Zn3P2S8 (P-4n2): calculated and measured properties

Lattice constant c: calculated: PBE+D3 9.1 Å; r2SCAN meta-GGA 9.098 Å; DFT-LDA 8.996 Å; GGA-PBEsol 9.047 Å; r²SCAN+D3 9.072 Å; GGA-PBE 9.192 Å; rev-vdW-DF2 9.155 Å; PBE0 9.117 Å; RPBE 9.297 Å; revPBE 9.263 Å; rVV10 9.255 Å; HSE06 hybrid DFT 9.109 Å; SCAN 9.085 Å; LAK 9.237 Å | experiment: 9.053 Å (diffraction)
Volume: calculated: PBE0 21.83 Å³/atom; r²SCANh 21.46 Å³/atom; vdW-DF2 23.39 Å³/atom; GGA-PBEsol 20.74 Å³/atom; HSE06 hybrid DFT 21.91 Å³/atom; DFT-LDA 19.89 Å³/atom; GGA-PBE 22.13 Å³/atom; AM05 21.25 Å³/atom; r²SCAN+rVV10 20.98 Å³/atom; optB86b-vdW 21.11 Å³/atom; PBE+D3 20.77 Å³/atom; LAK 22.14 Å³/atom; HSE06+D3 20.54 Å³/atom; r2SCAN meta-GGA 21.47 Å³/atom | experiment: 21.31 Å³/atom (diffraction)
Lattice constant a: calculated: r²SCAN0 7.842 Å; GGA-PBE 7.908 Å; revTPSS 7.868 Å; B3LYP 8.035 Å; vdW-DF-cx 7.712 Å; PBE+D3 7.704 Å; r²SCANh 7.834 Å; RPBE 8.104 Å; GGA-PBEsol 7.727 Å; r2SCAN meta-GGA 7.83 Å; DFT-LDA 7.583 Å; PBE0 7.891 Å; HSE06 hybrid DFT 7.901 Å; HSE06+D3 7.69 Å | experiment: 7.823 Å (diffraction)
Band gap: calculated: DD-RSH-CAM with spin-orbit coupling, on the r²SCAN structure 4.05 eV; GGA-PBE 2.39 eV; GW (G0W0 from r²SCAN) 4.12 eV; LAK 3.06 eV; PBE0 4.29 eV; QSGW, on the r²SCAN structure 4.70 eV; HSE06+D3 3.42 eV; HSEsol 3.39 eV; HSE06 hybrid DFT 3.46 eV; r2SCAN meta-GGA 2.72 eV; revTPSS 2.52 eV; r²SCANh 3.42 eV; G0W0 from HSE06, on the r²SCAN structure 4.38 eV; GGA-PBEsol 2.20 eV | experiment: 3.12 eV (optical)